Crystal; Space group; Case; Theory; Result; observed
silver gallate; R-3m, No. 166; in the AgInO2 lattice; DFT (PBEsol); "elastic stiffness constant C44 27.82 GPa; Poisson's ratio νH in the Hill approximation 0.341"; -
Pt; Fm-3m; -; r2SCAN meta-GGA; "elastic stiffness constant C44 63.10 GPa; Poisson's ratio νH in the Hill approximation 0.405; polycrystalline longitudinal sound velocity 4.048 km/s; transverse acoustic velocity vT in polycrystalline form 1.616 km/s; Debye temperature from elastic constants 219.4 K"; C44 = 76 GPa (fcc), Poisson's ratio = 0.38 (293 K), longitudinal speed of sound = 4.08 km/s (polycrystal), transverse speed of sound = 1.67 km/s (298 K), Debye temperature = 240 K (low-temperature value)
PbCa2F6; P-3m1, No. 164; -; PET-MAD-S 1.6 (machine-learned potential); elastic stiffness constant C44 38.80 GPa; -
rhombohedral graphite (carbon); -; input structure in space group C2/m; GFN1-xTB (tight binding); "elastic stiffness constant C44 1.08 GPa; energy relative to the R-3m (form 1) phase -1.05 meV per atom; Poisson's ratio νH in the Hill approximation 0.246"; C (diamond, Fd-3m): Poisson's ratio = 0.07 (indenter)
EuSnN2; P3m1, No. 156; -; MACE-MPA-0 (machine-learned potential); "elastic stiffness constant C44 5.59 GPa; Poisson's ratio νH in the Hill approximation 0.454; polycrystalline longitudinal sound velocity 3.313 km/s; transverse acoustic velocity vT in polycrystalline form 0.966 km/s; Debye temperature from elastic constants 125.2 K"; -
Al2AsBi; P-4m2, No. 115; in the Al2AsSb lattice; SevenNet-0+D3(BJ) (machine-learned potential); "elastic stiffness constant C44 20.12 GPa; Poisson's ratio νH in the Hill approximation 0.392; polycrystalline longitudinal sound velocity 4.102 km/s; transverse acoustic velocity vT in polycrystalline form 1.728 km/s; Debye temperature from elastic constants 197.4 K"; -
rock-salt zinc telluride; Fm-3m, No. 225; -; DFT-LDA; "elastic stiffness constant C44 18.60 GPa; Poisson's ratio νH in the Hill approximation 0.328; polycrystalline longitudinal sound velocity 3.858 km/s; transverse acoustic velocity vT in polycrystalline form 1.953 km/s; Debye temperature from elastic constants 230.8 K"; "ZnTe (F-43m): Poisson's ratio = 0.3, longitudinal speed of sound = 3.8 km/s (298 K); ZnTe (cubic, F-43m): Debye temperature = 225 K (single crystal)"
BaFe2PSb; I4mm; -; MACE-MPA-0 (machine-learned potential); elastic stiffness constant C44 55.72 GPa; -
MgCoO2; P4/mmm, No. 123; -; PET-OMat-S (machine-learned potential); "elastic stiffness constant C44 2.79 GPa; Poisson's ratio νH in the Hill approximation 0.332"; -
Li6SiWSe8; P-42m, No. 111; -; PET-OMAD-S (machine-learned potential); elastic stiffness constant C44 0.74 GPa; -
TaSiC2; P63mc; -; PET-MAD-S 1.6 (machine-learned potential); elastic stiffness constant C44 75.07 GPa; -
Au2ScGaO4; P-3m1; -; DFT (PBE); "elastic stiffness constant C44 25.19 GPa; Poisson's ratio νH in the Hill approximation 0.349; polycrystalline longitudinal sound velocity 4.776 km/s; transverse acoustic velocity vT in polycrystalline form 2.301 km/s; Debye temperature from elastic constants 324.9 K"; -
YScAl2O6; P-3m1, No. 164; -; MACE-MPA-0+D3(BJ) (machine-learned potential); "elastic stiffness constant C44 140.4 GPa; Poisson's ratio νH in the Hill approximation 0.290; polycrystalline longitudinal sound velocity 8.396 km/s; transverse acoustic velocity vT in polycrystalline form 4.565 km/s; Debye temperature from elastic constants 679.7 K"; -
CsLaCl4; R-3m, No. 166; -; SevenNet-l3i5 (machine-learned potential); elastic stiffness constant C44 10.27 GPa; -
ordered Ta0.5Nb0.5P; P-6, No. 174; -; PET-MAD-S 1.6 (machine-learned potential); "elastic stiffness constant C44 87.99 GPa; Poisson's ratio νH in the Hill approximation 0.337; polycrystalline longitudinal sound velocity 5.156 km/s; transverse acoustic velocity vT in polycrystalline form 2.556 km/s; Debye temperature from elastic constants 326.1 K"; -
HfFePdSi2; I-4m2, No. 119; -; PET-OMat-S (machine-learned potential); "elastic stiffness constant C44 76.78 GPa; Poisson's ratio νH in the Hill approximation 0.310; polycrystalline longitudinal sound velocity 5.561 km/s; transverse acoustic velocity vT in polycrystalline form 2.919 km/s; Debye temperature from elastic constants 397.4 K"; -